Computed values

We ran r2SCAN+U on Cr$_2$VMoO$_8$ (#71) and found that its computed band-gap energy is 0.10 eV.
When K3NaPt2As4 (Pmmn) is calculated with HSE, the computed band-gap energy is 0.81 eV.
When MgAl2H8 (P-3m1) is calculated with HSE, the computed band-gap energy is 5.59 eV.
We ran r2SCAN+U on KCr$_2$F$_7$ (#74) and found that its computed band-gap energy is 1.60 eV.
When Ba$_2$Si$_5$N$_8$ (#160) is calculated with r²SCAN, the computed band-gap energy is 2.80 eV. In experiments on Ba2Si5N8 (Pmn21), the optical gap is 4.43 eV (at an unstated temperature, by diffuse reflection, on a powder).
We ran HSE on AlHTe (#156) and found that its computed band-gap energy is 3.54 eV.
We ran HSE on KAgCl$_3$ (#12) and found that its computed band-gap energy is 0.00 eV.
When ordered In$_{0.2}$Al$_{0.8}$As (#5) is calculated with HSE, the computed band-gap energy is 2.04 eV.
We ran r²SCAN on K$_2$FeCuSb$_2$ (#115) and found that its computed band-gap energy is 0.40 eV.
We ran HSE on scheelite-type CaMoO$_4$ (#88) and found that its computed band-gap energy is 5.07 eV. When it is measured, the band gap is 3.87 eV (powder, optical band gap).
We ran HSE on K$_2$BaPtSe$_5$ (#11) and found that its computed band-gap energy is 1.84 eV.
We ran r2SCAN+U on FeHfO$_3$ (#63) and found that its computed band-gap energy is 2.68 eV.